Simulation summary

GGA-PBE run on BaPbTi2O6 (#38) finished: volume = 13.3 Å³ per atom
SevenNet-0 (machine-learned potential) run on ordered In0.75Al0.125Ga0.125N (#8) finished: volume = 14.8 Å³ per atom
SevenNet-l3i5+D3(BJ) (machine-learned potential) run on La2ScLuO6 (Pm) finished: volume = 14.4 Å³ per atom
r2SCAN+D3(BJ)-ATM run on Sc3In3Ga2BAl3N12 (#143) finished: volume = 12.2 Å³ per atom
rigid-ion Morse (force field) run on low cristobalite (silica) finished: volume = 13.3 Å³ per atom; vs experiment: volume 14.35 Å³/atom (diffraction)
PET-OMAD-S (machine-learned potential) run on mitrofanovite Pt3Te4 finished: volume = 23.2 Å³ per atom; vs experiment: volume 23.21 Å³/atom (diffraction)
WC run on Ca2AuN (Cmcm) finished: volume = 19.1 Å³ per atom; vs experiment: volume 19.89 Å³/atom (diffraction)
RPBE run on CsTlBr3 (#221) finished: volume = 44.0 Å³ per atom
MACE-MPA-0 (machine-learned potential) run on Nb3W2Mo (#156) finished: volume = 16.9 Å³ per atom
GGA-PBEsol run on ordered AlAs0.25P0.75 (#186) finished: volume = 21.0 Å³ per atom
GGA-PBE run on Zn4La2C2AsP (#99) finished: volume = 19.0 Å³ per atom
PET-OMat-S (machine-learned potential) run on In3Sn (Cmmm) (remark: doubtful: it relaxed to a cell whose proportions differ from the given one's by over 8%) finished: volume = 27.8 Å³ per atom
r²SCAN run on α-cristobalite-like carbon dioxide finished: volume = 7.5 Å³ per atom; vs experiment: CO2 (Pa-3): volume 14.82 Å³/atom (150 K, diffraction)
GGA-PBEsol run on TiPN3 (#38) finished: volume = 12.7 Å³ per atom
r²SCAN run on RbSbO3 (#221) finished: volume = 13.1 Å³ per atom
GGA-PBE run on trigonal tellurium (#152) finished: volume = 35.4 Å³ per atom; vs experiment: volume 33.99 Å³/atom (diffraction)
r²SCAN run on lead nickel tungstate (#225) finished: volume = 12.5 Å³ per atom
PBE+D3(BJ) run on ordered MoSe0.5Te1.5 (#6) finished: volume = 23.2 Å³ per atom
GGA-PBEsol run on ordered In0.5Ga0.5P0.5Sb0.5 (#8) finished: volume = 26.8 Å³ per atom
SevenNet-l3i5 (machine-learned potential) run on ordered CsAuI1.5Br1.5 (#42) finished: volume = 40.2 Å³ per atom
MACE-MPA-0 (machine-learned potential) run on InGaAlSb3 (#156) finished: volume = 31.8 Å³ per atom
r²SCAN run on Hg3SeTe2 (#119) finished: volume = 33.6 Å³ per atom
GGA-PBE run on SnSi2Ge3 (I-4m2) finished: volume = 24.4 Å³ per atom
SCAN run on ordered AlAs0.5Sb0.5 (#8) finished: volume = 26.0 Å³ per atom
MACE-MPA-0 (machine-learned potential) run on chalcopyrite ZnSiP2 (I-42d) finished: volume = 19.6 Å³ per atom
PET-MAD-S 1.6 (machine-learned potential) run on KRbWCl6 (#216) finished: volume = 26.4 Å³ per atom
CHGNet 0.3.0 (machine-learned potential) run on LaY3O6 (#8) (remark: doubtful: it relaxed to a cell whose proportions differ from the given one's by over 8%) finished: volume = 14.9 Å³ per atom
GGA-PBEsol run on tantalum disilicide (#70) finished: volume = 14.4 Å³ per atom; vs experiment: TaSi2 (P6422): volume 14.47 Å³/atom (diffraction)
DFT-LDA run on ordered Cd0.2Hg0.8S0.2Te0.8 (#8) finished: volume = 31.8 Å³ per atom
GGA-PBEsol run on zinc metasilicate (#12) finished: volume = 9.5 Å³ per atom; vs experiment: ZnSiO3 (C2/c): volume 11.05 Å³/atom (diffraction)
rigid-ion Morse (force field) run on zirconium silicate (#26) finished: volume = 17.5 Å³ per atom; vs experiment: ZrSiO4 (I41/amd): volume 10.94 Å³/atom (diffraction)
r²SCAN run on CoCuSn2 (P-3m1) finished: volume = 17.6 Å³ per atom